DFT results

compound & space group & theory & remark & ΔE$_f$ [eV atom⁻¹] & experimental value \\
\hline
Sc$_6$Al$_2$CN & Fm$\bar{3}$m, cubic & WC & doubtful: it includes the strain energy of another functional's geometry & -0.98 & - \\
scheelite-type LaAsO$_4$ & - & SevenNet-l3i5 (machine-learned potential) & - & -2.36 & LaAsO4 (P21/c): formation enthalpy -2.6894 eV/atom (298 K) \\
AgNaSn$_2$I$_6$ & R3, rhombohedral & WC & - & -0.92 & - \\
Y$_4$Cu$_2$LiAgC$_2$ & I4/mmm, tetragonal & LDA & doubtful: it includes the strain energy of another functional's geometry & -0.13 & - \\
Zr$_3$Pd$_4$P$_4$ & I$\bar{4}$2m, tetragonal & PET-OMAD-S (machine-learned potential) & - & -0.90 & - \\
ordered Mg$_{0.75}$Zn$_{0.25}$Pt & I4/mmm, tetragonal & LDA & doubtful: it includes the strain energy of another functional's geometry & -0.80 & - \\
Cu$_2$MgSiSe$_2$Te$_2$ & C2, monoclinic & PET-OMat-S (machine-learned potential) & - & -0.39 & - \\
La$_2$GaSi & Pmc2$_1$, orthorhombic & r2SCAN & - & -0.76 & - \\
Hf$_2$TiN & Immm, orthorhombic & PBEsol & - & -1.02 & - \\
La$_5$AgS$_8$ & F$\bar{4}$3m, cubic & LDA & - & -1.90 & - \\
RbIF$_6$ & R$\bar{3}$, rhombohedral & SevenNet-0 (machine-learned potential) & - & -1.92 & - \\
rhombohedral LaFeO$_3$ & R$\bar{3}$c, rhombohedral & HSE06 & - & -2.68 & LaFeO3 (Pnma): formation enthalpy -1374 kJ/mol (298 K) \\